First-principles data

barium zincate (BaZnO₂) (P3₁21) by HSE06 hybrid DFT → volume 16.8 Å³ per atom; vs experimental value: volume = 16.84 Å³/atom (diffraction)
α-Mn-type Ti₅Re₂₄, non-spin-polarized by r2SCAN meta-GGA → volume 15.2 Å³ per atom; vs experimental value: Ti5Re24 (I-43m): volume = 15.28 Å³/atom (diffraction)
Zn₂Ta₂NF₁₁ (P4/mmm) by r2SCAN meta-GGA → volume 15.7 Å³ per atom
zirconium oxysulfide (ZrOS) (P2₁3) by r2SCAN meta-GGA → volume 15.6 Å³ per atom; vs experimental value: volume = 15.40 Å³/atom (diffraction)